{"compound": "trigonal Al₂SnCuS₅", "space_group": "P3m1", "method": "rev-vdW-DF2", "atomic volume [Å³ per atom]": 18.5}
{"compound": "monoclinic BiCu₄LiO₄", "space_group": "C2", "system": "ε_biax = -1% in the (001) plane", "method": "MACE-MPA-0 (machine-learned potential)", "atomic volume [Å³ per atom]": 14.0}
{"compound": "orthorhombic ordered GaP₀.₂₅As₀.₅Sb₀.₂₅", "space_group": "Amm2", "method": "PET-OMat-S (machine-learned potential)", "atomic volume [Å³ per atom]": 24.6}
{"compound": "2H-silicon carbide", "space_group": "P6₃mc", "system": "ε_biax = -1% in the (0001) plane", "method": "GFN1-xTB (tight binding)", "atomic volume [Å³ per atom]": 11.1, "expt.": "unstrained SiC (P63mc): volume 10.34 Å³/atom (diffraction)"}
{"compound": "rhombohedral PdCa₄O₆", "space_group": "R3̄c", "system": "ε_biax = -1.2% in the (0001) plane", "method": "DFT (r2SCAN)", "atomic volume [Å³ per atom]": 12.5}
{"compound": "C14 Mn₂Sc", "method": "DFT (LDA)", "atomic volume [Å³ per atom]": 12.9}
{"compound": "hexagonal Mg₂SbI", "space_group": "P6̄m2", "system": "pressurized to 0.5 GPa", "method": "PBEsol+SOC", "atomic volume [Å³ per atom]": 27.7}
{"compound": "trigonal Pb₃RbCs₂I₉", "space_group": "P3̄m1", "method": "PET-OMAD-S (machine-learned potential)", "atomic volume [Å³ per atom]": 48.8}
{"compound": "monoclinic Zn₂Sn₃MgO₆", "space_group": "Pm", "system": "ε_biax = -1.5% in the (001) plane", "method": "MACE-MPA-0+D3(BJ) (machine-learned potential)", "atomic volume [Å³ per atom]": 14.9}
{"compound": "monoclinic ordered Sn₀.₂₅Ge₀.₇₅O₂", "space_group": "C2", "method": "DFT (PBEsol)", "atomic volume [Å³ per atom]": 15.2}
{"compound": "tetragonal ZrGeSi₂S₈", "space_group": "I4̄", "method": "DFT (PBEsol)", "atomic volume [Å³ per atom]": 18.3}
{"compound": "hexagonal lutetium disilicide", "system": "ε_biax = +0.5% in the (0001) plane", "method": "MACE-MPA-0 (machine-learned potential)", "atomic volume [Å³ per atom]": 17.7, "expt.": "unstrained LuSi2 (P6/mmm): volume 16.44 Å³/atom (diffraction)"}